First-principles data

1. InAuNiSn in P3m1: DFT-PBEsol (remark: without LO-TO splitting) highest Γ-point phonon frequency 231 1/cm
2. GaSb3Se3Te3 in #6: DFT (LDA) (remark: without LO-TO splitting) highest Γ-point phonon frequency 194 1/cm
3. Ga4S4TeSe in #44: DFT (r2SCAN) (remark: without LO-TO splitting) highest Γ-point phonon frequency 390 1/cm
4. BaZnCd3 in #107, using the BaZnIn3 cell parameters: HISS (remark: without LO-TO splitting) highest Γ-point phonon frequency 129 1/cm
5. TiO2 in #82, using the GeO2 cell parameters: MACE-MPA-0 (machine-learned potential) (remark: without LO-TO splitting) highest Γ-point phonon frequency 921 1/cm; vs measured: unstrained TiO2 (rutile, P42/mnm): highest zone-centre phonon = 826 cm⁻¹ (Raman)
6. Sr2Sc2Si2PN5 in P1: DFT (r2SCAN) (remark: without LO-TO splitting) highest Γ-point phonon frequency 911 1/cm
7. InGaY2N4 in R3m: DFT (r2SCAN) (remark: without LO-TO splitting) highest Γ-point phonon frequency 662 1/cm
8. Ca6SnPbNF in #216: SevenNet-0 (machine-learned potential) (remark: without LO-TO splitting) highest Γ-point phonon frequency 377 1/cm
9. Zr4GaN3 in #221: DFT (LDA) (remark: without LO-TO splitting) highest Γ-point phonon frequency 436 1/cm
10. Na4H2O2BrCl in Pm, -3% uniaxial strain along [010]: DFT (r2SCAN) (remark: without LO-TO splitting) highest Γ-point phonon frequency 3763 1/cm
11. PbSr3S4 in #123: DFT (LDA) (remark: without LO-TO splitting) highest Γ-point phonon frequency 246 1/cm
12. Ca2Fe4B4ON in #65: DFT-PBEsol (remark: without LO-TO splitting) highest Γ-point phonon frequency 1250 1/cm
13. CaF2 in #62: hybrid DFT (HSE06) (remark: without LO-TO splitting) highest Γ-point phonon frequency 420 1/cm; vs measured: CaF2 (fluorite, Fm-3m): highest zone-centre phonon = 323 cm⁻¹ (single crystal, 300 K, Raman spectroscopy)
14. Al6PAs4Sb in #25: PET-OMAD-S (machine-learned potential) (remark: without LO-TO splitting) highest Γ-point phonon frequency 420 1/cm
15. LaCuSi in #194: DFT-PBEsol (remark: without LO-TO splitting) highest Γ-point phonon frequency 293 1/cm
16. CdZn4Se4Te in #160, under 0.5 GPa pressure: DFT-PBEsol (remark: without LO-TO splitting) highest Γ-point phonon frequency 231 1/cm
17. SrAc2S2H4 in #139: SOGGA (remark: without LO-TO splitting) highest Γ-point phonon frequency 1001 1/cm
18. Ca2Ru in Fm-3m: DFT (LDA) (remark: without LO-TO splitting) highest Γ-point phonon frequency 199 1/cm
19. Nb2B in R-3m, on the lattice of Zr2B: DFT-PBEsol (remark: without LO-TO splitting) highest Γ-point phonon frequency 676 1/cm
20. Ti3Nb3Pt2 in #25: DFT-PBEsol (remark: without LO-TO splitting) highest Γ-point phonon frequency 338 1/cm
21. Sn2Si2CGe3 in #38, under 4 GPa pressure: DFT (r2SCAN) (remark: without LO-TO splitting) highest Γ-point phonon frequency 548 1/cm
22. Nb in #70, (010)-plane biaxial strain: +0.75%: hybrid DFT (HSE06) (remark: without LO-TO splitting) highest Γ-point phonon frequency 218 1/cm
23. NaBaAgSnS4 in I-4, at 2 GPa: DFT-PBEsol (remark: without LO-TO splitting) highest Γ-point phonon frequency 354 1/cm
24. AgCu in P63/mmc, on the lattice of SnCu: PET-OMat-S (machine-learned potential) (remark: without LO-TO splitting) highest Γ-point phonon frequency 183 1/cm
25. Ti3Pt in #194: DFT (r2SCAN) (remark: without LO-TO splitting) highest Γ-point phonon frequency 319 1/cm
26. Al2In2PAsSb2 in #8, -1.5% uniaxial deformation along [100], cell otherwise fixed: DFT (r2SCAN) (remark: without LO-TO splitting) highest Γ-point phonon frequency 362 1/cm
27. Zr2S3Se in #12: rVV10 (remark: without LO-TO splitting) highest Γ-point phonon frequency 311 1/cm
28. Na2Pb2S3 in #12, uniaxial strain ∥ [001]: +1.5%: DFT (r2SCAN) (remark: without LO-TO splitting) highest Γ-point phonon frequency 255 1/cm
29. TaNbCu3Al3 in #99, (001)-plane biaxial strain: +1.5%: hybrid DFT (HSE06) (remark: without LO-TO splitting) highest Γ-point phonon frequency 325 1/cm
30. CuSbF6 in R-3: DFT (r2SCAN) (remark: without LO-TO splitting) highest Γ-point phonon frequency 540 1/cm
31. Mg2ScSn in #123, (001)-plane biaxial strain: +1.2%: DFT-PBEsol (remark: without LO-TO splitting) highest Γ-point phonon frequency 267 1/cm
32. GaAlNP in #156, uniaxial strain ∥ [11-20]: -1.5%: SevenNet-l3i5 (machine-learned potential) (remark: without LO-TO splitting) highest Γ-point phonon frequency 658 1/cm